Simulation summary

## rutile SnO2 in P4_2/mnm, tetragonal, biaxially strained by -3% in the (110) plane
HSE06 hybrid DFT results
calculated bandgap: 3.45 eV
lab value: unstrained SnO2 (P42/mnm): band gap 3.3 eV (powder, diffuse-reflectance absorption edge)

## Sr2OIBr in Ima2, +1.5% biaxial strain in the (100) plane
r2SCAN meta-GGA results
calculated bandgap: 3.97 eV

## BaSrSc2Se6 in Cm, monoclinic
DFT-LDA results
calculated bandgap: 1.57 eV

## MgZr2C in R3m
vdW-DF2 results
calculated bandgap: 0.00 eV

## SiTe2 in I-42d, tetragonal
r2SCANh results
calculated bandgap: 1.83 eV

## GeSi3 in C2/m
HSE06 hybrid DFT results
calculated bandgap: 1.07 eV

## stannite Cu2CdSnTe4, ε_[100] = +1.5%, uniaxial
Hartree-Fock results
remark: doubtful
calculated bandgap: 6.14 eV

## VMn3Ge2C2 in P3m1
r2SCAN meta-GGA results
calculated bandgap: 0.00 eV